Computed values

According to r²SCAN, Na$_{4}$SnO$_{3}$ in Cc has a lattice parameter a of 5.785 Å, a lattice constant b of 16.59 Å, a lattice parameter c of 5.851 Å, a mass density of 3.258 g/cc, a mean nearest-neighbour distance of 2.166 Å and an angle between the a and c axes of the conventional cell of 110.1 degrees. At the r²SCAN level, CuAu-type NaBi (1.5 GPa) shows a volume per atom of 27.1 Å³/atom. At the MACE-MPA-0 (machine-learned potential) level, Al$_{4}$PAs$_{2}$Sb in Pmm2 (under uniaxial strain of +1% in the [001] direction) shows an E(ε) − E(0) of 0.459 meV atom⁻¹ and a σ (uniaxial, tension positive) of 0.621 GPa. At the PBEsol level, Ge$_{3}$As$_{4}$ in Fd$\bar{3}$m shows a volume per atom of 22.1 Å³/atom. According to PBEsol, Li$_{4}$InVO$_{6}$ in Cm ((001) plane strained biaxially by +0.5%) has an E(ε) − E(0) of 0.091 meV atom⁻¹ and an average in-plane stress (tensile positive) of 0.416 GPa. At the PBE level, CdZnSe2 in R3m shows a wavenumber of the lowest-lying optical phonon at the Brillouin zone centre (negative if imaginary) of 41.32 cm-1. According to MACE-MPA-0 (machine-learned potential), HfZrSe4 in R-3m has a volume per atom of 22.0 Å³/atom. At the PBEsol level, Ti$_{7}$NbN$_{8}$ in C2/m (under uniaxial strain of -2% in the [100] direction) shows a mean density of states in a window of roughly ±0.4 eV centred on E$_{F}$ of 0.414 states/eV per atom, an E(ε) − E(0) of 4.843 meV atom⁻¹ and a σ (uniaxial, tension positive) of -8.116 GPa. According to GFN1-xTB (tight binding), Si$_{3}$GeSn$_{2}$ in Imm2 (under uniaxial strain of +0.8% in the [001] direction) has a volume per atom of 25.5 Å³/atom. At the PBE+D4 level, InGa3Se4 in P3m1 shows a volume per atom of 25.4 Å³/atom. According to PBEsol, Cs$_{2}$TiF$_{6}$ in P$\bar{3}$m1 ((0001) plane strained biaxially by +0.75%) (remark: without LO-TO splitting) has a highest optical phonon frequency at Γ of 576 cm-1. According to vdW-DF2, HgZnSe$_{2}$ in P6$_{3}$mc has a ΔE$_{f}$ of -0.45 eV/atom. According to PBEsol, BaNiSe2 in R-3m (remark: doubtful) has a hole conductivity effective mass (directional harmonic mean) of 1.026 mₑ. At the PET-OMat-S (machine-learned potential) level, CsKMoF$_{6}$ in F$\bar{4}$3m (under uniaxial strain of +2.4% in the [111] direction) shows a volume per atom of 21.0 Å³/atom. At the SevenNet-0 (machine-learned potential) level, HfZr$_{2}$TiSi$_{8}$ in Cm shows a ΔE$_{f}$ of -0.61 eV/atom. At the PET-OMat-S (machine-learned potential) level, MgLa2P2Te in P-6m2 shows a wavenumber of the lowest-lying optical phonon at the Brillouin zone centre (negative if imaginary) of 33.02 cm-1. According to PBE, defect chalcopyrite CdGa2Te4 in I-4 (remark: without LO-TO splitting) has a highest optical phonon frequency at Γ of 202 cm-1. Experiment gives it a highest zone-centre phonon of 234 cm⁻¹ (Raman scattering). At the PBEsol level, a 2D sheet of CrTaS$_{4}$ (remark: not the ground state) shows a mean density of states in a window of roughly ±0.2 eV centred on E$_{F}$ of 0.506 states/eV per atom, a DOS spin polarization near E$_{F}$ of 39.05 % and a largest single-site spin moment (m$_{max}$) of 2.434 μB. At the PBE level, LuInO$_{3}$ in C2/m shows a minimum pair distance r$_{min}$ around In sites of 2.085 Å. At the PBEsol level, InGaN$_{2}$ in Cm shows a lattice parameter a of 5.822 Å, a lattice constant b of 10.07 Å, a lattice parameter c of 5.429 Å, a mass density of 6.651 g/cc, a mean nearest-neighbour distance of 1.996 Å and an angle between the a and c axes of the conventional cell of 90.00 degrees. At the SevenNet-l3i5 (machine-learned potential) level, Zr$_{4}$HfO$_{10}$ in R$\bar{3}$m shows a volume per atom of 11.3 Å³/atom. At the LDA level, ReSSe in R3m shows a volume per atom of 17.6 Å³/atom. According to LDA, Sc$_{3}$GaN$_{4}$ in Cmmm (remark: without LO-TO splitting) has a highest optical phonon frequency at Γ of 680 cm-1. At the PBE level, moissanite-6H (SiC) (initial space group P63mc, form 2) (remark: doubtful: it includes the strain energy of another functional's geometry) shows a ΔE$_{f}$ of -0.27 eV/atom. As measured, it has a formation enthalpy of -65.2 kJ/mol (6H, 298 K).